hcp Ru: calculated and measured properties

Volume. Calculations give 13.76 Å³/atom with PBE, 13.05 Å³/atom with r2SCAN0, 13.53 Å³/atom with vdW-DF3-opt2, 13.47 Å³/atom with rSCAN, 14.15 Å³/atom with rVV10, 13.31 Å³/atom with PBEsol, 13.36 Å³/atom with r2SCAN+D3(BJ), 13.55 Å³/atom with r2SCAN, 13.37 Å³/atom with revTPSS, 13.2 Å³/atom with PBE0, 13.81 Å³/atom with optB88-vdW, 13.31 Å³/atom with PET-OMAD-S (machine-learned potential), 13.91 Å³/atom with revPBE and 13.22 Å³/atom with HSE06. Experiment gives 13.57 Å³/atom (diffraction) and 13.55 Å³/atom (diffraction).

Young's modulus. Calculations give 537.5 GPa with MACE-MPA-0 (machine-learned potential), 631 GPa with HSE06+D3, 552.3 GPa with LDA, 538 GPa with r2SCAN+D3, 593 GPa with PBE0, 578 GPa with HSE06, 480.9 GPa with PET-OMAD-S (machine-learned potential), 486 GPa with PBE, 538 GPa with PBEsol, 455 GPa with LAK, 510 GPa with vdW-DF3-opt2, 510 GPa with optB86b-vdW, 497 GPa with B3LYP and 520 GPa with r2SCAN. Measurements give 417 GPa (cph), 414 GPa (hcp, 293 K, static) and 411.88 GPa.

Electron-phonon coupling. Calculations give 0.47 with linear response in r2SCAN. In the lab it is 0.47 (hcp).